hexagonal Pt$_2$Si$_3$ [P6$_3$/mmc, #194]
functional: r2SCAN
lattice constant a: 3.910 Å
lattice constant c: 12.02 Å
density: 9.904 g/cm³
mean distance to the nearest neighbour: 2.463 Å
shortest distance from Si to its first shell of neighbours: 2.420 Å
longest distance from Si to its first shell of neighbours: 2.738 Å
experiment: Pt2Si3 (P63/mmc): a = 3.841, c = 11.924 Å (film, X-ray diffraction)